Simulation summary

[r²SCAN] (100) NiPdSn4 surface (P4/mmm, no. 123), NM calculation: surface energy γ = 0.68 J m⁻²
[r²SCAN] Bi3AsS3 (R3m, no. 160): shear elastic modulus = 17 GPa, Young's modulus E = 43 GPa
[Boltzmann equation in the hybrid HSE06] Sr6ZrO8 (Fm-3m, no. 225): ratio of coherences' conductivity κC to total lattice thermal conductivity at 300 K (Boltzmann equation, HSE06) = 8.16 %, κL anisotropy (max/min) at 300 K from the HSE06 phonon BTE = 1.00, lattice contribution to the thermal conductivity at 300 K, minimized over direction (Boltzmann equation, HSE06 hybrid functional) = 4.47 W/m·K, average frequency-normalised phonon broadening at 300 K at the HSE06 level = 2.8 %, directionally averaged HSE06 κL at 300 K = 4.47 W/m·K
[r²SCAN] Cd2AsI (I-42d, no. 122): shear elastic modulus = 10 GPa, Young's modulus E = 28 GPa
[DD-RSH-CAM with spin-orbit coupling] chalcopyrite AgInSe2 (I-42d, no. 122): theoretical Eg^dir − Eg (DD-RSH-CAM) = 0.00 eV
[HSE] Ca3Ti2O7 (Cmcm, no. 63): theoretical bandgap = 3.80 eV; vs experiment: Ca3Ti2O7 (Cmc21): band gap = 3.94 eV (single crystal, 300 K, optical absorption)
[r2SCAN, harmonic] AgZn7 (Fm-3m, no. 225): lowest zone-centre optical mode frequency calculated with r2SCAN (negative if imaginary) = 83 cm⁻¹, r2SCAN frequency of the highest-lying Γ phonon before the LO-TO correction = 200 cm⁻¹, lowest cell-doubling phonon frequency (r2SCAN, negative if imaginary) = 60 cm⁻¹, wavenumber of the largest imaginary mode at the r²SCAN level (written as negative, 0 if absent) = 0 cm⁻¹, ω_max (r2SCAN) = 200 cm⁻¹, ⟨ωph⟩ (r2SCAN) = 118 cm⁻¹
[HSE06, with r2SCAN's spin-orbit correction] Ag2ZnSnTe4 (I-4, no. 82), wavelength: 840, thickness: 500, diameter: 5, bias: 0, gap: HSE06, bands: semilocal: theoretical photodiode band gap = 0.70 eV
[r²SCAN] RbNa2NbO4 (I-42m): volume per atom = 16.7 Å³/atom
[Boltzmann equation in the hybrid HSE06, with Cu's mass set to 300] delafossite CuInO2, temperature: 300, mass of: Cu, mass: 300.0: HSE06 Boltzmann-transport mean phonon thermal conductivity at 300 K with mass substitution on one element = 26.18 W/m·K, maximum directional κ_lat at T = 300 K from the phonon BTE with HSE06 force constants and an artificial mass for one element = 36.65 W/m·K, lowest directional κL at 300 K from the HSE06 phonon Boltzmann transport equation with one element's mass modified = 20.94 W/m·K, HSE06 BTE anisotropy factor of κ_lat (max/min over directions) at T = 300 K with the mass of one atomic species changed = 1.75, average isotopically pure lattice thermal conductivity at 300 K (BTE, HSE06, atomic mass of one element changed) = 28.01 W/m·K, mean frequency-normalised phonon broadening at 300 K from HSE06 Boltzmann transport with one element's atomic mass artificially changed = 1.06 %
[GGA-PBEsol] Ca3Pt4Cd8 (Fm-3m, no. 225): net spin moment = 0.00 Bohr magnetons per atom
[r²SCAN] Nb3Al2C (P4132): volume per atom = 14.9 Å³/atom